First-principles data

According to HSE06, cubic Gd₂O₃ has a calculated minimum direct band gap of 5.18 eV and a calculated Eg^SOC of 5.12 eV. In experiments on it, the band gap is 5.4 eV (at an unstated temperature). In experiments on Gd2O3 (C2/m), the optical gap is 5.1 eV (roughly, at an unstated temperature, by electron energy-loss spectroscopy, on a thinned polycrystal).

According to HSE06+D3, BHS (Pnnm) has a ΔEf of -0.42 eV per atom.

At the r²SCAN+rVV10 level, scrutinyite (PbO₂) shows a ΔEf of -1.03 eV per atom. As measured, it has a formation enthalpy of -265.77 kJ/mol (α, orthorhombic, 298 K).

According to r2SCAN, the (211) surface plane of Co₇Pt (Fm3̄m) has a surface energy γ of 2.41 J/m2.

At the r2SCAN level, HfTi3Ir4GeSb3 (P-43m) shows a volume of 19.2 Å³ per atom.

At the Boltzmann transport at a constant relaxation time (r²SCAN's bands fitted to HSE06's, with spin-orbit coupling) level, WC-type TaAs shows a Fermi surface complexity factor at 600 K for a hole concentration of 10²⁰ cm⁻³ of 2.7.

According to r2SCAN, wurtzite AlN (P6₃mc) has a calculated minimum direct band gap of 4.88 eV. Experiment gives AlN (P63mc) a band gap of 6.2 eV (wurtzite, 300 K, direct).

According to r2SCAN, BaRu₃As₂ (P6/mmm) (nonmagnetic calculation) has a crystallographic density Dx of 8.91 g/cm3, a cohesive energy (E_coh) of 4.77 eV per atom and a total density of states (TDOS) at EF of 0.543 per eV per atom.

At the HSE06 level, Sb2OSe2 (C2/m) shows a calculated minimum direct band gap of 1.54 eV.

At the r2SCAN level, Hf₂Co₃Ni (R3̄m) shows a volume of 13.7 Å³ per atom.

According to r2SCAN, 4H-ZnS has a crystallographic density Dx of 4.13 g/cm3, an energy relative to competing phases of -598 meV per atom and a cohesive energy (E_coh) of 3.19 eV per atom. As measured, ZnS (phase not stated) has a density of 4.09 g/cm³ (300 K) and a cohesive energy of 147 kcal/mol.

According to r²SCAN+rVV10, the (010) surface plane of Zr₃SeS₅ (Pmn2₁) (alt. termination) has a surface energy γ of 0.34 J/m2.

At the r2SCAN level, Ca₂Mg(CO₃)₃ (C2) shows a ΔEf of -2.33 eV per atom.

According to r2SCAN, the (011) surface plane of Nb₃GaC (Cmcm) has a surface energy γ of 2.54 J/m2.

At the r2SCAN level, the (101) surface plane of BaSr₂BiF₄ (P4mm) shows a surface energy γ of 0.43 J/m2.

According to PBEsol, Co12Pt17 (I-43m) has a mean spin polarisation of the phonon-limited current of 92 %, a maximum spin polarization of the phonon-limited current over all directions of 92 %, an unsigned mean current spin polarisation with phonon scattering alone of 92 % and a minimum eigenvalue of the electron-phonon resistivity tensor ρe-ph at 300 K of 27.85 μΩ cm.

At the r²SCAN+rVV10 level, BiHfSbO₄S (P2₁/c) shows an interband spacing to the next-higher band at the electron band edge of 0.42 eV, a minimum splitting between the top two valence bands near the VBM of 0.00 eV, a mh* along the lightest direction of 0.45 m0, a depth of the highest opposite-spin valence state below the valence band maximum of 0.00 eV and a vertical energy spacing from the valence band edge to the next band below of 0.00 eV.

According to r²SCAN+rVV10, the (101̄4) surface plane of (SOF₃)(BF₄) (R3m) has a surface energy γ of 0.24 J/m2.

At the r2SCAN level, MgSb₂Se₄ (Pnma) shows a ΔEf of -0.61 eV per atom.

At the r²SCAN+rVV10 level, the (100) surface plane of GaAlSi₂As₂ (Pmn2₁) shows a surface energy γ of 1.18 J/m2.

At the optB86b-vdW level, AcN (R3m) shows a crystallographic density Dx of 9.53 g/cm3.

According to r2SCAN, the (114̄) surface plane of Rb₃Au₃Zn₄ (P2₁/m) has a surface energy γ of 0.43 J/m2.

At the r2SCAN level, the (100) surface plane of CaMoO₄ (I4₁/amd) shows a surface energy γ of 0.40 J/m2.

At the r2SCAN level, Zn₂SeS (R3m) (temperature: 300) shows a maximum directional lattice thermal conductivity at 300 K from the Boltzmann transport equation with r2SCAN of 17.48 W/(m K), a mean κ_lat at 300 K with no phonon–isotope scattering (r2SCAN phonon BTE) of 18.01 W/(m K), a relative weight of four-phonon processes in the scattering of heat-conducting phonons at 300 K (r2SCAN Boltzmann transport) of 13.0 %, a r2SCAN BTE mean free path Λ50 at 50% thermal conductivity accumulation at 300 K of 212.0 nm, a lattice thermal conductivity κa at 300 K from r2SCAN BTE calculations of 17.48 W/(m K) and a κ_lat,b (300 K, BTE, r2SCAN) of 17.48 W/(m K).